BeVMn (Ama2), +0.5% (001) biaxial strain; CHGNet 0.3.0 (machine-learned potential); cell volume per atom 10.7 Å³/atom
La₂O₂Te (I4/mmm), +2% (001) biaxial strain; GGA-PBE (remark: without LO-TO splitting); highest phonon wavenumber at q = 0 (without LO–TO splitting) 381 1/cm
Y6InGaN8 (C2/m); LDA; smallest first-neighbour distance of indium 2.323 angstrom; largest In–ligand distance in the first coordination shell 2.333 angstrom
Nb (Fm-3m); GFN1-xTB (tight binding); cell volume per atom 19.2 Å³/atom [experiment: Nb (Im-3m): volume 18.07 Å³/atom (diffraction)]